Calculated properties

| crystal | symmetry | system | theory | remark | static dielectric constant | lab value |
|---|---|---|---|---|---|---|
| Zn2SrP2 | I4/mmm | - | SOGGA11 | doubtful | 29 | - |
| GaIn3Sc3N7 | R3m | -1% biaxial strain parallel to (0001) | r2SCAN | - | 43 | - |
| Mg2BaP2O8 | P-3 | - | r2SCAN | - | 8 | - |
| CaGaAlTe4 | P4/nbm | - | r2SCAN | doubtful | 14 | - |
| ordered BeSe0.75S0.25 | Amm2 | - | PBEsol | - | 8 | - |
| Sr2PAt | R-3m | - | PBEsol | - | 12 | - |
| ordered AlP0.5Sb0.5 | Pmc21 | -1.2% strain applied along the [001] axis | r2SCAN+D3(BJ)-ATM | doubtful | 11 | - |
| CsRbLiRhBr6 | P3m1 | +3% biaxial strain in the (11-20) plane | PBEsol | - | 9 | - |
| In2CdSiO6 | R-3 | - | PBEsol | - | 15 | - |
| alpha-quartz germanium oxide | P3121 | - | PBEsol | - | 6 | GeO2 (P42/mnm): static permittivity 14.5 (single crystal, in the basal plane, infrared reflectance) |
| LiAgGa2S4 | I-4 | - | r2SCAN+D3(BJ)-ATM | - | 8 | - |
| Ga3PO7 | R3m | - | PBEsol | - | 10 | - |
| CuAgAl2Br8 | C2 | - | r2SCAN | - | 5 | - |
| CsCdClBr2 | P21/m | - | PBEsol | - | 8 | - |
| AuYO2 | P63/mmc | - | PBEsol | - | 12 | - |
| HfSc2BaO6 | R3 | - | PBEsol | - | 19 | - |
| ordered Ba0.25Sr0.5Ca0.25S | P2/m | - | PBEsol | - | 14 | - |
| K2RbP | Fm-3m | - | PBEsol | doubtful | 20 | - |
| post-perovskite calcium metastannate | - | +2% strain applied along the [100] axis | r2SCAN+D3(BJ)-ATM | - | 13 | unstrained CaSnO3 (Pnma): static permittivity 14 (ceramic) |
| K2Rb4OTe2 | I4/mmm | - | PBEsol | - | 10 | - |
| yttrium orthoniobate | F-43m | - | r2SCAN+D3(BJ)-ATM | - | 4 | - |
| Au3VSe4 | P-43m | - | PBEsol | doubtful | 12 | - |
| ordered Mg0.5Zn0.25Cd0.25Te | Pm | +2.4% (001) biaxial strain, out-of-plane dimension fixed | PBEsol | doubtful | 10 | - |
| hexagonal GaInO3 | - | -0.75% strain applied along the [11-20] axis | r2SCAN+D4 | - | 12 | - |
| WLuN3 | Ama2 | - | r2SCAN | - | 20 | - |
| PbRaLi2Se4 | I-42m | - | PBEsol | doubtful | 12 | - |
| ordered BeMgSe1.5Te0.5 | R3m | +1% strain applied along the [1-100] axis | r2SCAN | - | 9 | - |
| LiNa2N9 | C2/m | - | r2SCAN | - | 7 | - |
| SrClBr | R-3m | -0.5% biaxial strain parallel to (11-20) | r2SCAN | - | 8 | - |
| BiLaO4 | C2/c | - | PBEsol | doubtful | 18 | - |
| Be4Se3O | P-43m | -2% strain applied along the [110] axis | PBEsol | - | 10 | - |
| ordered MgSn0.5Ge0.5N2 | Pmn21 | - | r2SCAN | - | 9 | - |